Simulation summary

We ran r2SCAN+rVV10 on Mo(CO)6 adsorbed on a full inhibitor layer of trimethylamine (bound by NMe3 → C3H8N* + ½ H2; 3.4 per nm²), less one molecule per cell, on bare W(110) slab (1.48 nm² supercell) and found that its minimum interatomic distance between O of the adsorbed molecule and W of the substrate surface is 2.22 Å, its height of the precursor Mo atom above the topmost heavy atom of the undisturbed layer is 2.1 Å and its sum of the Bader net atomic charges over the adsorbed molecule is -0.39 e.
We ran HSE06 ΔSCF on r2SCAN geometries on a Zn atom (neighbours O at 1.91, 1.97, 1.99 and 2.03 Å; nearest metal Ga at 2.89 Å) in a-In–Ga–Zn–O with cation ratio In:Ga:Zn = 3:1:1 (no defects, quench #1) (remark: not checked against measurements; a learned potential made the glass) and found that its Zn 2p XPS binding energy shift vs. the mean over Zn atoms in the defect-free film is -0.16 eV.
When a-Ru65B35 (from a melt-quench simulation) is calculated with PBEsol (remark: a learned potential made the glass), the minimum B–B pair distance r_min is 1.71 Å, the shortest B–Ru nearest-neighbor distance is 2.01 Å and the minimum Ru–Ru pair distance r_min is 2.39 Å.
We ran r2SCAN on C_i at the Σ5 (210)[001] STGB in RuAl (CsCl type) (segregant areal density 0.84 nm^-2) (remark: not checked against measurements) and found that its segregation energy relative to the equivalent site in bulk RuAl (negative if bound), most stable site is -0.61 eV.
When adsorbed SiH2Cl2 on Si-terminated CoSi2(111) is calculated with r2SCAN+rVV10//rev-vdW-DF2 (remark: the same calculation in rev-vdW-DF2 missed its lab check), the adsorbate binding energy (negative = attractive) is -0.36 eV and the ΔE_f (vs. HCl(g), SiH4(g), H2(g)) is -2.03 eV.
When an isolated pair of neutral Pd and W atoms (lowest electronic state found, relative to the separate atoms) is calculated with scalar-relativistic CCSD(T) (remark: not checked against measurements; lacks spin-orbit coupling, which matters here; less sure, as one determinant describes the pair poorly), the potential energy of interaction with the atoms 2.2 Å apart is -2.071 eV.
We ran RPBE//rev-vdW-DF2 on H2 adsorbed on the mixed aluminum/nickel-terminated (110) face of NiAl already covered with 8.5 chlorine atoms per square nanometer (surface cell area 0.94 nm²) (remark: the same calculation in rev-vdW-DF2 missed its lab check on clean surfaces) and found that its adsorbate binding energy (negative = attractive) is 0.01 eV and its ΔE_ads relative to the clean surface (positive = weaker adsorption) is 0.00 eV.
We ran r2SCAN on interstitial F in a non-crystalline In-Ga-Zn mixed oxide (In:Ga:Zn = 1:2:1 by moles of metal) (at a site where it rests at charge -1 as a fluoride ion, with F bonded to Ga at 1.81 Å, Fermi level at the conduction band minimum, against ½F2) (remark: a learned potential made the glass; not checked against measurements; one site in one model) and found that its formation energy at charge -1 is -3.32 eV.
When the removal of one surface atom as RuO2F2(g) on Ru(0001), with a quarter layer of O in hcp hollows (2×2), after adsorbing 4.0 F per nm² (1.01 nm² cell) is calculated with r2SCAN+rVV10 (remark: not checked against measurements; an upper bound), the removal energy at the easiest site found, with any ligands taken from the surface is 8.81 eV.
When the gas-phase reaction SiMe3(NEt2) + HF → SiMe2F(NEt2) + CH4 is calculated with CCSD(T)//PBE0-D3(BJ) (remark: not checked against measurements; the barrier from the reactants' complex may be much higher), the enthalpy of activation at 298 K (one step, relative to separated reactants) is 141.3 kJ mol⁻¹.
When AlN(10-10), with one OH on each top Al and one H on each top N, after adsorbing 2.2 HCl per nm² (0.93 nm² cell) is calculated with HSE06//r2SCAN+rVV10 (remark: a rebuilt layer, which a real surface needn't reach; the starting surface has a lower form), the change in the vacuum level from the unmodified surface, with potentials aligned deep in the slab is 1.57 eV.
We ran r2SCAN-D4/SMD//B3LYP-D4 on the conversion of H2O and GeH(OH)3 to H2 and Ge(OH)4 in an aqueous medium (1 M undissociated species in pure water, implicit solvent only) (remark: checked against only a few measurements) and found that its Gibbs free energy change for the reaction at 25 °C is -22.5 kJ mol⁻¹.
We ran PBEsol on polar orthorhombic (Pca21) ZrO2 with Fe on 6.25% of the cation sites and compensating vacancies on 1.56% of the O sites (fully relaxed, single Zr30Fe2O63 SQS) and found that its mean static relative permittivity at constant strain is 28.0, its long-axis (a) static dielectric constant, strain-clamped is 23.4, its static relative permittivity ε_r along the b axis at constant strain is 29.5 and its static dielectric constant along the polar c axis at fixed strain is 30.9.
When a C atom (in CO; bonded to O, and to Ni of the surface) of reacted Cr(CO)6 (split into C5CrO5 (on Ni and Si) and CO (on Ni)) on bare NiSi(010), in the setting Pnma, whose b is the shortest axis (coverage 0.89 per nm²) is calculated with PBEsol ΔSCF on r2SCAN+rVV10 geometries (remark: not checked against measurements; the thin slab distorts; the surface is metastable, as it has a lower form; other products may be lower), the ΔBE(C 1s) vs. C bonded to O and Cr in Cr(CO)6(g), bare-surface work function added is -2.65 eV.
We ran transition-state theory with Eckart tunneling on ωB97M-V//ωB97X-D3(BJ) on the vapor-phase conversion of NbBr5 and Al(C2H5)3 into Nb(C2H5)Br4 and Al(C2H5)2Br by exchange of ligands (remark: not checked against measurements; overstated, as the saddle lies below the reactants) and found that its log10 of the bimolecular rate constant in cm³/(molecule·s) at 100 °C (high-pressure limit) is -9.6, its log10 of the bimolecular rate constant in cm³/(molecule·s) at 200 °C (high-pressure limit) is -9.7, its log10 of the bimolecular rate constant in cm³/(molecule·s) at 300 °C (high-pressure limit) is -10.3 and its log10 of the bimolecular rate constant in cm³/(molecule·s) at 400 °C (high-pressure limit) is -11.1.
When an H atom (neighbours Zn at 1.64 Å (which has 3 O), Zn at 1.70 Å (4 O); nearest O at 2.65 and 2.77 Å) at interstitial H (charge -1; as H on metal; nearest metals Zn at 1.6 Å, Zn at 1.7 Å, Zn at 2.9 Å, Ga at 3.0 Å and Zn at 3.2 Å) in amorphous Ga-Zn oxide (Ga:Zn = 1:2) is calculated with r2SCAN (remark: such values missed their lab check, which had only other elements; a learned potential made the glass; usually not the lowest form at this charge), the ²H quadrupolar coupling constant (C_Q) is 0.063 MHz and the electric field gradient asymmetry parameter is 0.32.
When a Cl atom (bonded to 2 Zr of the surface) of the adsorbed product of the step MoO2Cl2 → MoO2Cl* + Cl* on bare monoclinic ZrO2(-111) (coverage 0.75 per nm²) is calculated with r2SCAN+rVV10 (remark: the product may have lower forms), the shortest adsorbate–surface Cl–Zr distance is 2.59 Å, the longest Cl–Zr bond length to the surface is 2.98 Å and the height h above the top non-H atom of the adsorbate-free slab is 0.9 Å.
When Ru on Hf's site in monoclinic HfO2 in P21/c (charge +2, spin 1, about C1 symmetry, nucleus: Ru with 7 O at 1.85 to 2.13 Å, part of the defect and with the most spin) is calculated with HSE06 (remark: not checked against measurements), the ¹⁰¹Ru nuclear quadrupole coupling constant e²qQ/h is 104 MHz and the asymmetry parameter η is 0.20.
When CoSn-type PbRh is calculated with r2SCAN, the a-axis lattice constant is 5.705 Å and the lattice parameter c is 4.460 Å. As measured, PbRh (P6/mmm) has a = 5.678, c = 4.428 Å (diffraction).
We ran r2SCAN-D4//ωB97X-D3(BJ) on Ga atom loss on electron ionization of gas-phase Ga(OAc) (giving rearranged OAc⁺ + 2e⁻) (remark: not checked against measurements) and found that its thermodynamic energy threshold E_thr at 0 K is 12.44 eV.
When SiMeCl3 adsorbed on bare Ge(100), with buckled dimers (p(2×2)) (coverage 0.78 per nm², intact) is calculated with ωB97M-V//r2SCAN+rVV10 (remark: the same calculation in r2SCAN+rVV10 missed its lab check; at best metastable, as a reacted form is lower in r2SCAN+rVV10), the electronic adsorption energy ΔE_ads, exothermic negative is -0.61 eV.
We ran binary-encounter-Bethe (BEB) theory on Hartree-Fock orbitals with an ωB97M-V threshold on gaseous Pt(O2CH) (name: (formato)platinum) (remark: not checked against measurements; its ionization threshold is unsure; Hartree-Fock's electronic state may differ from DFT's) and found that its Maxwellian EII rate coefficient at kT_e = 2 eV is 2.4e-16 m³/s, its Maxwellian EII rate coefficient at kT_e = 3 eV is 2e-15 m³/s, its Maxwellian EII rate coefficient at kT_e = 5 eV is 1.3e-14 m³/s and its Maxwellian EII rate coefficient at kT_e = 10 eV is 7.1e-14 m³/s.
When As-site H in cubic AsGa (net charge -2, off-centre H in the optimised geometry, akin to an interstitial with an adjacent vacancy) is calculated with HSE06 (remark: from a small supercell, whose images affect the defect strongly; rough, as an atom is too loosely held to be harmonic), the on-site spring constant k_min of hydrogen in the most compliant direction is 0.8 eV/Å², the middle eigenvalue of the on-site force-constant matrix of H is 0.9 eV/Å² and the maximum principal value of the onsite force-constant tensor Φ_ii of the hydrogen atom is 11.8 eV/Å².
We ran RPBE//rev-vdW-DF2 on Ni(111) with adsorbed CH3NHC (remark: the same calculation in rev-vdW-DF2 missed its lab check) and found that its ΔE_f (vs. CH4(g), NH3(g), H2(g)) is 2.60 eV.